* Zr4Nb2N3 (space group C2/m, monoclinic), in the Ta4Nb2N3 lattice: DFT (PBE) N(E) within ~0.2 eV of EF 0.657 states/eV per atom
* W3ZrSi5 (space group Cm, monoclinic): MACE-MPA-0 (machine-learned potential) V/N 15.0 Å³/atom
* SnZrS2Se2, 2D sheet: HSE06 hybrid DFT E_vac − E_VBM 6.26 eV
* Pb2SnSe3 (space group P-3m1, trigonal): DFT (PBE) V/N 29.3 Å³/atom
* ordered GeS0.25Se0.375Te0.375 (space group Pmm2, orthorhombic): RPBE CBM effective mass 0.20 m0
* Pb2ZrSnO6 (space group I4/m, tetragonal): mBJ orientationally averaged effective hole mass (harmonic average) 0.940 m0
* Y2TlP3 (space group P-6m2, hexagonal): WC (remark: doubtful: it includes the strain energy of another functional's geometry) formation enthalpy -0.81 eV per atom
* CaFe2S4 (space group Imma, orthorhombic), in the CaFe2Se4 lattice: DFT (PBE) N(E) within ~0.4 eV of EF 0.777 states/eV per atom, highest spin magnetic moment among all atomic sites 2.583 Bohr magnetons
* FeMn2CSn (space group P4/mmm, tetragonal), pressure: 2 GPa: DFT (PBE) V/N 11.6 Å³/atom
* CsTlHBr (space group P4mm, tetragonal): DFT (PBE) formation enthalpy -0.64 eV per atom
* ZrHf2Si2Ge (space group Cmmm), at 15 GPa: r2SCAN meta-GGA N(E) within ~0.2 eV of EF 0.371 states/eV per atom
* SrCdO2 (space group P4/mmm): DFT (PBEsol) bulk modulus B0 93 GPa
* WNbC2 (space group R-3m): PET-OMat-S (machine-learned potential) V/N 10.9 Å³/atom
* Mg2Br3F, 2D sheet: DFT (PBEsol) (remark: doubtful) conduction band minimum below the vacuum level 3.86 eV
* SrPbTi2O6 (space group I-42m, tetragonal): DFT (PBE) V/N 12.3 Å³/atom
* ZnHgAsBr (space group R3m, rhombohedral): r2SCAN meta-GGA formation enthalpy -0.38 eV per atom
* CsPbBr2I (space group Imma), Imma order: PET-OMat-S (machine-learned potential) formation enthalpy -1.33 eV per atom
* Mn2HgSi (space group P4/mmm, tetragonal): DFT (PBE) V/N 14.2 Å³/atom
* In8N5P3 (space group P3m1, trigonal): PET-OMat-S (machine-learned potential) (remark: without LO-TO splitting) ω_max(Γ) 509 cm^-1
* NbMoCo10 (space group R-3, rhombohedral): DFT (PBEsol) calculated density 9.648 g/cm³, mean NN distance 2.444 Å, lattice constant a 4.358 Å, c-axis length 24.43 Å, mean Co-site bond distance (CN = 12) 2.509 Å
* ordered Sc0.75In0.25N (space group Cmmm, orthorhombic), under biaxial strain of +1.2% in the (001) plane: DFT (PBEsol) CBM effective mass 0.28 m0
* TiMoPt4 (space group F-43m, cubic): LAK N(E) within ~0.2 eV of EF 0.540 states/eV per atom, spin polarisation of the electronic states near the Fermi level -13.15 %, highest spin magnetic moment among all atomic sites 1.767 Bohr magnetons
* InF3 (space group Pm-3m, cubic), under biaxial strain of -2.4% in the (001) plane: r2SCAN meta-GGA computed min. direct gap 5.609 eV [measured: unstrained InF3 (R-3c): band gap = 8.2 eV]
* Co2IrAl (space group Immm, orthorhombic): DFT (PBE) (remark: doubtful: it includes the strain energy of another functional's geometry) formation enthalpy -0.24 eV per atom
* wurtzite CdTe: PBE+SOC V/N 35.9 Å³/atom [measured: CdTe (F-43m): volume = 34.01 Å³/atom (diffraction)]
* V6Co6C (space group Fd-3m, cubic): DFT (PBE) V/N 11.4 Å³/atom
* VNbO4 (space group P-4m2): DFT (PBEsol) (remark: doubtful: it includes the strain energy of another functional's geometry) formation enthalpy -2.43 eV per atom
* InBN2 (space group R32), at 12 GPa: TPSS N(E) within ~0.4 eV of EF 0.112 states/eV per atom
* In2BiSe4 (space group P4/nnc): SevenNet-l3i5 (machine-learned potential) bulk modulus B0 16 GPa
* ordered In0.25Ga0.5Al0.25As (space group Cm, monoclinic): DFT (PBE) (remark: doubtful: the gap is so narrow that the bands may be inverted) orientationally averaged effective hole mass (harmonic average) 0.048 m0
* delafossite CuInO2 (space group R-3m, rhombohedral): DFT-LDA computed min. direct gap 0.555 eV
* 1T-ZrS2 (space group P-3m1), on the lattice of ZrSe2: PBE+D3(BJ) mean NN distance 2.584 Å, mean S-site bond distance (CN = 3) 2.584 Å